Computed values

formula & symmetry & system & expt. & theory & remark & top zone-centre optical mode [cm^-1] \\
\hline
Li$_2$HCl & R$\bar{3}$m & - & - & r²SCAN & without LO-TO splitting & 766 \\
hafnium silicon selenide & P4/nmm & - & - & vdW-DF-cx & without LO-TO splitting & 342 \\
B1 lead sulfide & - & (001) in-plane biaxial strain of +0.75% & unstrained PbS (Fm-3m): highest zone-centre phonon 65.04 cm⁻¹ (300 K, zone-centre TO phonon) & PET-OMat-S (machine-learned potential) & without LO-TO splitting & 44 \\
high quartz (silica) & - & (0001) in-plane biaxial strain of +0.8% & unstrained SiO2 (P42/mnm): highest zone-centre phonon 966.2 cm⁻¹ (Raman) & PET-MAD-S 1.6 (machine-learned potential) & without LO-TO splitting & 1145 \\
zinc-blende CdSe & F-43m & -1.5% uniaxial strain along [001] & unstrained CdSe (zincblende, F-43m): zone-centre TO phonon 169 cm⁻¹ (300 K) & GGA-PBE & without LO-TO splitting & 158 \\
silicon-XII & - & (0001) in-plane biaxial strain of -1% & unstrained Si (Fd-3m): highest zone-centre phonon 520 cm⁻¹ (Raman scattering) & GGA-PBEsol & without LO-TO splitting & 500 \\
indium gallium nitride (InGaN$_2$) & P3m1 & - & - & BLYP & without LO-TO splitting & 592 \\
4H-germanium & P6$_3$/mmc & - & Ge (Fd-3m): highest zone-centre phonon 301 cm⁻¹ (Raman spectroscopy) & DFT-LDA & without LO-TO splitting & 293 \\
B1 indium nitride & - & uniaxial [001] strain of +1.5% & InN (F-43m): highest zone-centre phonon 457 cm⁻¹ (film, Raman scattering) & GGA-PBEsol & without LO-TO splitting & 294 \\
SnS & - & sheet & - & PET-OMat-S (machine-learned potential) & without LO-TO splitting & 293 \\
matlockite (PbFCl) & P4/nmm & uniaxial [001] strain of -1.5% & - & GGA-PBEsol & without LO-TO splitting & 289 \\
strontium titanium nickel arsenide (SrTiNi$_2$As$_2$) & R3m & - & - & PET-OMat-S (machine-learned potential) & without LO-TO splitting & 304 \\
ZrSiC$_2$ & P3m1 & - & - & PET-OMat-S (machine-learned potential) & without LO-TO splitting & 778 \\
Sn$_2$GeSi & P$\bar{4}$m2 & (001) in-plane biaxial strain of -1.5% & - & r²SCAN+rVV10 & without LO-TO splitting & 356 \\
wurtzite indium phosphide & - & (0001) in-plane biaxial strain of -2% & unstrained InP (zinc blende (B3), F-43m): highest zone-centre phonon 306.9 cm⁻¹ (confocal micro-Raman) & GGA-PBEsol & without LO-TO splitting & 338 \\
lithium tin nitride (Li$_2$SnN$_2$) & P$\bar{3}$m1 & - & - & MACE-MPA-0 (machine-learned potential) & without LO-TO splitting & 514 \\